Simulation summary

compound, symmetry, case, experiment, method, result
NiCuAl, Cm, -, -, DFT (PBE), lattice constant a 10.72 Å; lattice constant b 2.730 Å; lattice constant c 5.202 Å; density 6.684 g/cm³; mean distance to the nearest neighbour 2.483 Å; β of the conventional cell 103.3 °
Ba2GdTaO6, I4/m, -, "a = 5.997, c = 8.518 Å (tetragonal)", PBE+U, lattice constant a 6.032 Å; lattice constant c 8.625 Å
BiSb3Se3Te3, R3m, at 3 GPa, -, r2SCAN+D3(BJ), lattice constant a 4.116 Å; lattice constant c 57.70 Å; density 7.026 g/cm³; mean distance to the nearest neighbour 2.926 Å; shortest distance from Se to its first shell of neighbours 2.796 Å; longest distance from Se to its first shell of neighbours 3.040 Å
HfSSe, P3m1, -, -, PBE+D3(BJ), lattice constant a 3.656 Å; lattice constant c 5.925 Å; density 7.010 g/cm³; mean distance to the nearest neighbour 2.579 Å
B₁₂GeC₂, Cm, +2.4% strain applied along the [001] axis, -, DFT (PBEsol), lattice constant a 8.911 Å; lattice constant b 5.678 Å; lattice constant c 5.711 Å; density 3.085 g/cm³; mean distance to the nearest neighbour 1.665 Å; shortest distance from Ge to its first shell of neighbours 2.025 Å
LaGa₂BO₆, R32, -, -, DFT (PBE), lattice constant a 5.155 Å; lattice constant c 14.56 Å; density 5.726 g/cm³; mean distance to the nearest neighbour 1.755 Å
Fe2Cu5Al, Pbam, -, -, DFT (PBE), lattice constant a 5.187 Å; lattice constant b 10.38 Å; lattice constant c 3.642 Å
K2CaC2O6, R-3m, -0.5% biaxial strain in the (0001) plane, "unstrained K2CaC2O6 (bütschliite, R-3m): density 2.61 g/cm³ (X-ray density); unstrained K2CaC2O6 (R-3m): a = 5.387, c = 18.16 Å (diffraction)", DFT (PBE), lattice constant a 5.417 Å; lattice constant c 18.67 Å; density 2.502 g/cm³; mean distance to the nearest neighbour 1.678 Å; shortest distance from Ca to its first shell of neighbours 2.340 Å; longest distance from Ca to its first shell of neighbours 2.340 Å